First-principles data

* rhombohedral In2Ti3 (R-3m), (10-11) surface, film 3.9 angstroms in thickness: HISS computed band gap 0.00 eV
* tetragonal Sc4CNO2 (I4/mmm), (100) surface, film 6.7 angstroms in thickness: HSE06 computed band gap 0.00 eV
* Cs3SbTe3 (R3m): r²SCAN+rVV10 computed band gap 1.55 eV
* rhombohedral CaS2C2O6F6 (R-3): HSEsol computed band gap 8.49 eV
* rhombohedral SrRb2Se2O8 (R-3m): PBE0 computed band gap 6.81 eV
* tetragonal Pb4GeTe5 (I4), (110) surface, film 14.2 angstroms in thickness: rev-vdW-DF2 computed band gap 1.12 eV
* tetragonal RhV7 (I4/mmm): HSE06 computed band gap 0.00 eV
* Ga3RhSc4, thin (110)-oriented layer, ~9 Å thick: PBEsol computed band gap 0.00 eV
* monoclinic ordered Hf0.5Zr3Ti2.5FeSe2 (Cm): HSEsol computed band gap 0.00 eV
* tetragonal AlZn4Ti5 (P4/mmm): r²SCAN computed band gap 0.00 eV
* ZrInSn (Cmcm), (001) surface, 4.2 Å film: HSEsol computed band gap 0.00 eV
* Cu5Pd6Ta, thin (010)-oriented layer, approximately 12 Å in thickness, {110}-oriented in the parent tetragonal frame, silver in place of the outermost copper: r²SCAN computed band gap 0.00 eV
* cubic RhRuZrMg (F-43m), (110) surface, film 4.5 angstroms in thickness: HSE03 computed band gap 0.00 eV
* tetragonal bismuth oxyselenide (Bi2O2Se) (I4/mmm): HSE03+SOC computed band gap 0.74 eV
* CrRh5 (P-62m), (10-10) surface, 12.0 Å film: HSE12s computed band gap 0.00 eV
* orthorhombic Bi2Sr3O (Cmcm), (110) surface, film 7.5 angstroms in thickness: HSE06 computed band gap 0.00 eV
* monoclinic Ni2Co3Fe2 (C2/m), (100) surface, film 3.8 angstroms in thickness: TM computed band gap 0.00 eV
* rhombohedral RhSrBaGe (R3m), (11-20) surface, film 8.6 angstroms in thickness: r²SCAN+SOC computed band gap 0.00 eV
* rhombohedral HfYP2 (R-3m): HSE06 computed band gap 0.00 eV
* tetragonal NiTa (P4/nmm), (001) surface, film 5.8 angstroms in thickness: WC computed band gap 0.00 eV
* tetragonal Al2Ru (I4/mmm), (001) surface, film 16.8 angstroms in thickness: WC computed band gap 0.00 eV [experiment: bulk Al2Ru (Fddd): band gap 0.3 eV (polycrystal, 95% dense, Arrhenius fit of resistivity above 500 K)]
* orthorhombic BiSr2CsO5 (Immm): HSE12 computed band gap 3.13 eV
* monoclinic Al6AsSb5 (C2): HSE06 computed band gap 1.70 eV
* tetragonal CuAuSrGe2 (I-4m2): r²SCAN+SOC computed band gap 0.00 eV